Calculated properties

rock-salt YN (Fm-3m); PBEsol; volume 14 Å³ per atom; vs observed: volume = 14.65 Å³/atom (diffraction)
BaSc$_2$HfO$_6$ (#155); PBEsol; volume 13 Å³ per atom
Cs2KMnF6 (I4/mmm); r2SCAN; magnetic moment 0.4 μB per atom
ordered Cd$_{0.5}$Zn$_{0.5}$S (#160), uniaxial strain ∥ [0001]: -1.6%; r2SCAN; mean transverse strain 0.511 %
W$_2$Ni (#225); EAM (force field) (remark: without LO-TO splitting); highest zone-center phonon 250 cm⁻¹
indium nitride (#216), uniaxial strain ∥ [111]: -2%; GFN1-xTB (tight binding); volume 17 Å³ per atom; vs observed: unstrained InN (P63mc): volume = 15.39 Å³/atom (diffraction)
Ru$_6$PdNiSi$_4$ (#6); MACE-MPA-0 (machine-learned potential) (remark: without LO-TO splitting); highest zone-center phonon 331 cm⁻¹
strontium yttrium ruthenate (#148); PBE; computed band gap 0.2 eV
Al2B2N3As (Pmm2); PBE+D3; electron effective mass 0.38 electron masses
PbTiO3 (P4mm); PBEsol; density 8.035 g/cm³; mean distance to the nearest neighbour 1.998 Å; lattice constant a 3.872 Å; lattice constant c 4.177 Å; shortest distance from Pb to another atom 2.516 Å; vs observed: density = 7.9 g/cm³ (single crystal), a = 3.896 Å (perovskite cell, c/a 1.063)
ordered Al$_{0.25}$Ga$_{0.75}$N (#8); LDA; computed smallest direct gap 2.608 eV; vs observed: Al0.25Ga0.75N (alloy, P63mc): band gap = 3.95 eV (film, 106 nm, 300 K, spectroscopic ellipsometry)
TiYO3 (P3m1), at 20 GPa; LAK; density of states within about 0.2 eV of the Fermi level 0.326 states/eV per atom; spin polarisation near the Fermi level 100 %; largest spin moment on one atom 0.910 μB; vs observed: TiYO3 (Pnma) at ambient pressure: ordered moment = 0.77 μB (powder, for Ti, low temperature, neutron diffraction)
ZnCd3Se4 (P-43m); Stillinger-Weber (force field); bulk modulus 57 GPa
niobium pentoxide (#59); HSE06@PBE; computed band gap 4.1 eV; vs observed: Nb2O5 (U3O8 type): band gap = 3.3 eV
NbCo2Ti (P4/mmm); PET-OMat-S (machine-learned potential); lowest optical phonon at the zone centre (negative if imaginary) 127.2 cm⁻¹
Ag2Cu3AuSn2 (Pm), -0.5% biaxial strain in the (001) plane; PBE; volume 17 Å³ per atom
NbVW$_2$ (#10), uniaxial strain ∥ [010]: -1.2%; SCAN; density of states within about 0.2 eV of the Fermi level 0.759 states/eV per atom; mean Fermi velocity 5.103 10⁵ m/s
MgSnAs$_2$ (#160), uniaxial strain ∥ [0001]: -3%; PBEsol; volume 28 Å³ per atom
B2 TiRu; rSCAN; volume 14 Å³ per atom; vs observed: volume = 14.47 Å³/atom (diffraction)
AuLi2AsTe4 (P-42m), -2.4% biaxial strain in the (110) plane; PBEsol; density of states within about 0.2 eV of the Fermi level 0.432 states/eV per atom; energy relative to the unstrained cell 3.312 meV/atom; mean in-plane stress, positive in tension -0.624 GPa
CaSrTi$_2$O$_6$ (#123), keeping the CaSrZr$_2$O$_6$ lattice; PBEsol; computed band gap 1.5 eV
WSSe (#8), +3% strain along the [010] axis, no transverse cell relaxation; GLLB-SC; electron effective mass 0.49 electron masses
wurtzite cadmium telluride, uniaxial strain ∥ [1$\bar{1}$00]: +1%; PBE0@PBE; computed band gap 2.2 eV; vs observed: CdTe (wurtzite, P63mc): band gap = 1.53 eV (nanostructure, micro-photoluminescence)
carbon dioxide (#46); PBEsol; computed smallest direct gap 7.105 eV